DFT results

crystal, symmetry, case, functional, remark, result, experiment
Mg6Al2N, Fm-3m, -, DFT-HSE06, without LO-TO splitting, maximum zone-center phonon frequency (no LO-TO splitting) 468 cm⁻¹, -
rhombohedral Sn8SSe3Te4, #166, -, GAM, -, volume per atom 33 Å³ per atom, -
InAl3As4, I-42m, -, DFT-HSE06, doubtful: two programs disagree under PBEsol, lattice parameter c 11.55 Å, -
cubic TaAgCu4 intermetallic, #216, -, r2SCAN-L, -, electronic DOS in a window of about ±0.2 eV centered on the Fermi energy 0.304 states/eV per atom, -
tetragonal Ga2SiTe, #122, -2% uniaxial strain parallel to [001], GLLB-SC, -, calculated bandgap energy 1.4 eV, -
orthorhombic Mo2IrNi intermetallic, #65, -, MACE-MPA-0 (machine-learned potential), -, lowest zone-center optical phonon frequency (negative if imaginary) 76.79 cm⁻¹, -
trigonal nickel indium antimonide Ni9In2Sb, #164, -, BEEF-vdW, -, enthalpy of formation -0.1 eV per atom, -
rhombohedral barium lanthanum ruthenium oxide Ba2LaRuO6, #148, +1% uniaxial strain parallel to [11-20], DFT-PBEsol, not the ground state, "maximum spin magnetic moment on a single atom 1.665 μB; E(ε) − E(0) 0.360 meV atom⁻¹; uniaxial stress (+ tensile, − compressive) 0.968 GPa", "unstrained Ba2LaRuO6 (P-1): ordered moment 1.96 μB (powder, for Ru, neutron diffraction)"
orthorhombic In2B2AsSb3, #25, -, DFT-PBEsol, -, electronic DOS in a window of about ±0.2 eV centered on the Fermi energy 0.183 states/eV per atom, -
tetragonal zirconium tin germanide Zr8Sn3Ge, #89, -, PET-OMat-S (machine-learned potential), -, C44 87.77 GPa; νH 0.221; polycrystalline longitudinal elastic wave velocity vl 5.346 km/s; S-wave velocity of the polycrystalline material 3.199 km/s; ΘD (elastic) 374.1 K, -
zinc blende aluminum nitride, -, -, DFT (LDA), -, volume per atom 10 Å³ per atom, AlN (P63mc): volume 10.43 Å³/atom (diffraction)
monoclinic CaGe3S4, #6, biaxially strained by -1.2% in the (010) plane, BEEF-vdW, -, E(ε) − E(0) 1.588 meV atom⁻¹; mean in-plane stress (negative in compression) -0.812 GPa, -